Calculated properties

formula	symmetry	case	experiment	theory	remark	IP [eV]
gallium monosulfide	#166	2D form, 3 layers thick	GaS (P63/mmc): ionisation energy = 6.5 eV (ultraviolet photoemission in ultrahigh vacuum)	PBE+D3(BJ)	-	5.79
Cd6Te5Se(10-10) surface	#157	20.8 Å thin film	-	GGA-PBE	-	5.31
ordered PtS0.5Se1.5	-	2D form	-	r2SCAN meta-GGA	doubtful	6.25
ordered Na0.5Li0.5S(010) surface	#12	11.4 Å thin film	-	HSE06@PBE	-	5.44
In2Ga2SeSTe2	-	sheet	-	DFT-LDA	doubtful	5.58
GeBiSbTe4	R3m	sheet, 1 layer	-	r²SCAN+rVV10	doubtful	5.35
nantokite (copper monochloride)	-	(110) surface, 13.1 Å thin film	-	GGA-PBE	-	5.22
AlBNAs	R3m	(11-20) surface, 9.8 Å film	-	r2SCAN meta-GGA	-	4.84
In2CTe(11-20) surface	#160	8.0 Å thin film	-	PBE+D4	-	4.85
wurtzite aluminium arsenide(10-10) surface	#186	3.5 Å thin film	AlAs (F-43m): ionisation energy = 6 eV	HSE06 hybrid DFT	-	6.16
BiSb3SeTe5	-	neutral V_Te center (site 2 of 5) in a sheet, 20-atom simulation cell	-	r2SCAN meta-GGA	doubtful	4.76
InGaSSe	#156	2D form, 3 layers thick	-	optB88-vdW	doubtful	5.75